formula; space group; system; functional; remark; result; lab value
ordered TiS1.5Se0.5; P3m1; -; DFT (LDA); -; density of states N(E) averaged over approximately EF ± 0.4 eV 0.255 states/eV per atom; -
quartz-type GeO2; -; Ge-site In, with 11.1% indium; DFT-PBE; -; "net spin magnetization integrated over the cell 1 μ_B; maximum site-projected spin moment 0.154 μ_B"; -
BiSbSeTe2; R3m; -; PBE+D3; doubtful: it includes the strain energy of another functional's geometry; E_form -0.24 eV atom⁻¹; -
TiCuSb; P63/mmc; (11-20) surface, 9.0 Å film; DFT-PBE; -; "mean distance to the closest neighbouring atom 2.677 Å; distance between the top and bottom atomic planes of the slab 7.346 Å; closest atom–atom distance 2.528 Å"; -
WReSe4; P-1; 2D sheet, 2L; PBE+D3(BJ); doubtful: the cells may differ in a second way, such as a distortion that only some of them made, so their differences needn't come from the stated change; "mean distance to the closest neighbouring atom 2.518 Å; separation of the outermost nuclei along the surface normal 10.15 Å; mean interlayer distance 6.409 Å"; -
GeSi4C4Sn; P3m1; C-site N (site 1 of 4), sublattice concentration 1/12; PET-OMat-S (machine-learned potential); -; substitution energy 0.26 eV; -
Ba2CaF6; P-3m1; (11-20) surface, 8.5 Å film; HSE06@PBE; -; EA 0.73 eV; -
theta-Al2O3(100) slab; -; 11.5 Å thick layer; DFT-HSE06; -; calculated minimum direct energy gap 6.317 eV; bulk Al2O3 (R-3c): band gap = 8.8 eV
alpha-LiAlO2(11-20) slab; -; 12.7 Å thick layer; MACE-MPA-0 (machine-learned potential); -; γ_surf 1.90 J m-2; -
In2NAs(11-20) slab; P3m1; 7.7 Å thick layer; revPBE; -; calculated Eg 0.49 eV; -
PbBr2; P6_3mc; 2D sheet, 3L; rVV10; doubtful; ionization potential 6.95 eV; -
RuNi(10-10) slab; R-3m; 3.8 Å thick layer; DFT-PBE; -; γ_surf 2.58 J m-2; -
ordered Sn0.2Si0.8C; I-4; neutral vacancy on the Si sublattice, 30-atom host supercell; DFT-PBEsol; -; "average outward movement of the atoms coordinating the defect site 0.213 Å; maximum displacement of a host atom from its unrelaxed position 0.233 Å"; -
Li6ZnGa2; C2/m; -; AM05; -; calculated Eg 0.00 eV; -
Mg2Cu2SnSb(100) slab; Pmn2_1; 8.7 Å thick layer; DFT-PBEsol; -; calculated Eg 0.00 eV; -
hexagonal NbSi2(0001) slab; -; 6.6 Å thick layer; DFT (LDA); -; work function Φ 4.31 eV; NbSi2 (P6222): work function = 4.34 eV
α-Sn(001) slab; -; 11.4 Å slab, dangling bonds saturated with H; DFT-PBE; -; EA 4.52 eV; -
LiInTe2; P4/mmm; neutral Te vacancy (next to 4 In and 2 Li), 32-atom cell; r2SCAN+D3(BJ)+SOC; doubtful; density of states N(E) averaged over approximately EF ± 0.4 eV 0.334 states/eV per atom; -
Sn2ZnO3; P2_1/m; 2D sheet, 2L; PBE+D3(BJ); -; ionization potential 4.86 eV; -
ordered Cd0.75Zn0.25S; P3m1; neutral vacancy on the Cd sublattice (site 1 of 3), 32-atom host supercell; revPBE; doubtful: the moment doesn't fit the electron count, so bands are partly filled on this k-mesh; "net spin magnetization integrated over the cell 0.930 μ_B; maximum site-projected spin moment 0.117 μ_B"; -
Ga3Al5Sb2As6; Cm; -; PET-OMat-S+D3(BJ) (machine-learned potential); -; bulk modulus K 65 GPa; -
ordered In0.75Ga0.25N; P3m1; neutral vacancy on the Ga sublattice, 32-atom host supercell; DFT-r2SCAN; -; "calculated width of the largest electronic gap close to EF 0.418 eV; calculated HOMO-LUMO energy gap ΔEHL 0.418 eV"; -
3R-MoSSe; R3m; sheet, 2 layers; optB86b-vdW; doubtful; EA 5.02 eV; -
MnP-type RhGe(100) slab; -; 5.7 Å thick layer; DFT-PBE; doubtful; density of states N(E) averaged over approximately EF ± 0.2 eV 0.660 states/eV per atom; -
CsCl-type MnHg; -; neutral vacancy on the Mn sublattice, 32-atom host supercell; DFT-PBE; -; "density of states N(E) averaged over approximately EF ± 0.4 eV 0.635 states/eV per atom; spin polarization near EF -2.23 %; net spin magnetization integrated over the cell 4.182 μ_B; maximum site-projected spin moment 3.931 μ_B"; -
CsCl-type CsBr(110) slab; Pm-3m; 15.0 Å thick layer; PBE+D3(BJ); -; ionization potential 5.15 eV; CsBr (Pm-3m): ionisation energy = 7.29 eV (photoelectric threshold)
GeSiN2O; Cm; Ga substituting for Si, 1 in 6; DFT (LDA); doubtful: it includes the strain energy of another functional's geometry; substitution energy 4.30 eV; -
ordered W0.5Mo0.5S2; Pmmn; 2D sheet, 2L; PBE+D3(BJ); -; cleavage energy 0.56 J m-2; -
Hf2P3I3; Pm; I-site Se (next to 4 Hf), with 8.33% selenium; PBE+D3(BJ); -; "length of lattice vector a 5.676 Å; b-axis lattice constant 3.800 Å; lattice parameter c 9.210 Å; average distance from the impurity site to the 4 nearest atoms 2.915 Å; ΔV_atom/V_atom -2.248 %"; -
FeNi6(100) slab; C2/m; 4.1 Å thick layer; DFT-PBEsol; -; net magnetic moment μ 1.04 Bohr magnetons per atom; -
Ga4AlZn3; Imm2; -; DFT-PBE; -; mean Zn–neighbor distance (7 nearest neighbors) 2.746 Å; -
WN; P6_3mc; W-site Sb, sublattice concentration 1/18; DFT-r2SCAN; -; density of states N(E) averaged over approximately EF ± 0.4 eV 0.491 states/eV per atom; -